Computed values

Calculations on orthorhombic hafnium vanadium oxide Hf₃VO₈ (Pmm2) with SCAN yield a magnetic moment per atom of 0.08 μB per atom.
Calculations on monoclinic indium gallium nitride InGa₃N₄ (Pm) (-1% uniaxial strain along [010]) with PET-OMAD-S (machine-learned potential) yield a cell volume per atom of 12.3 Å³ per atom.
With PET-OMat-S (machine-learned potential), we obtain for antifluorite disodium telluride a cell volume per atom of 32.9 Å³ per atom. Measurements on Na2Te (Fm-3m) find a volume of 32.42 Å³/atom (diffraction).
With DFT-r2SCAN, we obtain for orthorhombic In₄AlP₂Sb₃ (Imm2) (+1% biaxial strain in the (001) plane, other dimensions held) a strain energy Es of 2.231 meV atom⁻¹ and a half-trace of the in-plane stress tensor (compression negative) of 1.182 GPa.
Calculations on trigonal In₂Al₂N₃Sb (P3m1) with rev-vdW-DF2 yield a cell volume per atom of 16.7 Å³ per atom.
Calculations on monoclinic Zr₂Si₂SO₇ (Cm) with DFT-r2SCAN yield a calculated bandgap of 3.28 eV.
Calculations on rhombohedral yttrium scandium indium nitride YSc₃InN₅ (R3m) (+1.2% biaxial strain in the (0001) plane) with SevenNet-0 (machine-learned potential) yield a strain energy Es of 3.869 meV atom⁻¹ and a half-trace of the in-plane stress tensor (compression negative) of 4.115 GPa.
Calculations on B2NAs (P-4m2) (+1% biaxial strain in the (110) plane) with DFT-PBEsol yield a cell volume per atom of 9.6 Å³ per atom.